Calculated properties

BLYP predicts that Sr2AgAuPSb [Cm] has a calculated band gap of 0.0 eV.

DFT (PBEsol) gives MgSnF6 [Fm-3m] (at 4 GPa) a calculated band gap of 5.3 eV.

HSE06 hybrid DFT predicts that Cd2HgZnSTe3 [Amm2] has a calculated band gap of 0.6 eV.

DFT (PBEsol) predicts that K2CaCdSb2 [P-4m2] (-1.2% strain applied along the [100] axis) has a calculated band gap of 0.7 eV.

HSE06 hybrid DFT predicts that In3PAsN [Imm2] has a calculated band gap of 0.0 eV.

HSE06 hybrid DFT gives Sr2SeH2 [I4/mmm] a calculated band gap of 3.1 eV.

AM05 gives TiRuNiAl [P4mm] a calculated band gap of 0.0 eV.

B1WC predicts that HfSnS2Se2 [Pm] (remark: doubtful: the step to a band edge, which was taken from another method's bands, may not hold here) has a calculated band gap of 0.4 eV.

DD-RSH-CAM predicts that RhAsSe [P213] (at the lattice parameters of RhAsTe) has a calculated band gap of 1.1 eV.

HSE06 hybrid DFT gives Ge4Si [I4/mmm] a calculated band gap of 0.0 eV. Experimentally, Ge0.8Si0.2 (diamond, random alloy, Fd-3m) has a band gap of 0.85 eV (300 K).

HSE06 hybrid DFT predicts that HgZnCd2SSe3 [Cm] has a calculated band gap of 1.2 eV.

HSE06+D3 gives AuAlSeS [Pma2] a calculated band gap of 2.4 eV.